First-principles data

Within r2SCAN+rVV10, RbNi3Te3 (rubidium nickel telluride) (#69) is found to have a density of 5.92 g/cc, an E_hull (compound itself excluded from the hull) of 32 meV atom⁻¹, a cohesive energy per atom of 3.68 eV/atom and a total DOS at the Fermi energy of 0.36 per eV per atom.

K3Au3Sb2 (potassium gold antimonide) (#166) was studied in derived from HSE06 under pressure (with r2SCAN's cells and pressures), where its absolute value of the hydrostatic deformation potential of the HSE06 band gap equals 2.06 eV.

Within hybrid DFT (HSE06), Pb2CdF6 (P-62m) is found to have a calculated smallest valence-to-conduction band separation at the same k-point of 4.27 eV and a density of 8.28 g/cc.

Within DFT (PBEsol), RhTe3 (rhodium telluride) (#58) is found to have a formation energy of -0.34 eV/atom.

BaFe5O7 (P1) was studied in r2SCAN+U, where its calculated bandgap equals 1.24 eV.

In the lab, RuP2 (Pnnm) shows a density of 6.256 g/cm³ (loellingite, 298 K). Within DFT (r2SCAN), marcasite-type RuP2 (Pnnm) is found to have a density of 6.19 g/cc, an E_hull (compound itself excluded from the hull) of -76 meV atom⁻¹ and a cohesive energy per atom of 5.05 eV/atom.

Within DFT (r2SCAN), the La-U-Pt-In compound La3U2Pt2In4 (#55) (remark: the magnetic order is undecided) is found to have a maximum on-site magnetic moment of 2.54 μ_B, a volume magnetization μ0M of 0.00 T, a magnitude of the spin polarisation P at the Fermi energy of 0.0 % and an energetic preference for ferromagnetism over the lowest-lying alternative ordering of -7 meV per magnetic atom.

KNa2AuO2 (potassium sodium gold oxide) (#58) was studied in DD-r2SCANH with spin-orbit coupling, where its calculated bandgap equals 4.83 eV.

the Hf-Pd compound Hf2Pd (#140) was studied in DFT (PBE), where its formation energy equals -0.44 eV/atom.

Within DFT (r2SCAN), the Gd-Hf-Os compound Gd2HfOs6 (#166) is found to have a maximum on-site magnetic moment of 7.10 μ_B, a magnitude of the spin polarisation P at the Fermi energy of 0.0 % and an energetic preference for ferromagnetism over the lowest-lying alternative ordering of 0.0 meV per magnetic atom.

Measurements on Sr2MgMoO6 (I4/m) find a band gap of 2.7 eV (powder, diffuse reflectance). Within DFT (r2SCAN), Sr2MgMoO6 (I4/m) is found to have a calculated bandgap of 2.56 eV.

KSb(PO4)2 (C2/m) was studied in DFT (r2SCAN), where its formation energy equals -2.15 eV/atom.

YAlF6 (yttrium aluminum fluoride) (#148) was studied in DFT (r2SCAN), where its atomic volume equals 14.7 Å3/atom.

As measured, LiGaS2 (Pna21) has a band gap of 4.15 eV. LiGaS2 (lithium gallium sulfide) (#122) was studied in hybrid DFT (HSE06), where its calculated bandgap equals 4.22 eV.

the Fe-Co-Al compound Fe4Co3Al (#166) was studied in DFT (PBE), where its atomic volume equals 11.5 Å3/atom.

Within DFT (r2SCAN), HfTiAs (hafnium titanium arsenide) (#62) is found to have an atomic volume of 17.3 Å3/atom.